RbMnP (P4/nmm): theory against experiment

Lattice constant c. Experiment gives 7.989 Å (292 K, neutron powder diffraction) and 7.955 Å (powder, 12.5 K, neutron diffraction). Calculations give 11.19 Å with PBEsol and 11.48 Å with r2SCAN.

Lattice constant a. Experiment gives 4.266 Å (powder, 12.5 K, neutron diffraction) and 4.284 Å (292 K, neutron powder diffraction). Calculations give 3.773 Å with PBEsol and 3.821 Å with r2SCAN.